Calculations on ordered Hf0.25Ti0.75O2 (C2/m, #12) ([001] axis strained uniaxially by +0.75%) with DFT-PBE (remark: doubtful) yield an electron band mass of 0.97 m_0.
With DFT-PBEsol, we obtain for Y3AlO6 (R3) a calculated band gap of 4.60 eV.
With DFT-PBEsol, we obtain for TlIn2P3 (P3m1, #156) ([1-100] axis strained uniaxially by +1.5%) an avg. transverse strain ε_T of -0.430 %.
With DFT-PBE, we obtain for Mn3S4 (Fd-3m) (remark: not the ground state) a net magnetic moment μ of 1.72 μ_B/atom.
Calculations on BaCu2Se2 (I4/mmm) with HSE03 yield a calculated band gap of 1.09 eV. In the lab, BaCu2Se2 (Pnma) shows a band gap of 1.8 eV (powder, 295 K, diffuse reflectance).
Calculations on InGaTe2 (I4/mcm) (at 4 GPa, started as I4/mcm) with DFT-r2SCAN yield a theoretical density of 6.678 g/cm3, a ⟨d_NN⟩ of 2.800 Å and a shortest interatomic distance involving Ga of 2.628 Å.
With PET-OMAD-S (machine-learned potential), we obtain for Hf3TiAl2C2 (P-3m1) (+1.5% biaxial strain in the (0001) plane) a strain energy of 6.048 meV/atom and a mean biaxial stress (tension positive) of 4.057 GPa.
Calculations on SnSiO4 (I41/amd) with PW91 yield a cell volume per atom of 11.2 Å^3/atom.